DFT results

Q: What does PBEsol give for CrV<sub>4</sub> (R-3m)?
A: The atomic volume is 12.5 Å³/atom.

Task: estimate the PET-MAD-S 1.6 (machine-learned potential) result for Br<sub>5</sub>Fr<sub>2</sub>NbSe (I4mm).
Answer: atomic volume 35.7 Å³/atom

Q: What does r²SCAN give for Be<sub>3</sub>O<sub>4</sub>Zn (I-42m)?
A: The atomic volume is 8.0 Å³/atom.

Q: What does HSE06 give for Al<sub>7</sub>CuLa<sub>2</sub> (P4mm)?
A: The atomic volume is 20.4 Å³/atom.

Q: What does r²SCAN give for CrNNb (P4/nmm)?
A: The atomic volume is 11.1 Å³/atom.
As measured, it has a volume of 11.36 Å³/atom (diffraction).

Task: estimate the PBEsol result for AgCuHf (P4/nmm).
Answer: atomic volume 16.3 Å³/atom

Task: estimate the PBEsol result for LiBaSb (P63/mmc).
Answer: atomic volume 30.7 Å³/atom
In experiments on LiBaSb (P63/mmc), the volume is 31.22 Å³/atom (293 K, diffraction).

Task: estimate the optB88-vdW result for GeSe<sub>4</sub>Sn (C2/m) (under biaxial strain of +0.75% in the (100) plane).
Answer: atomic volume 25.8 Å³/atom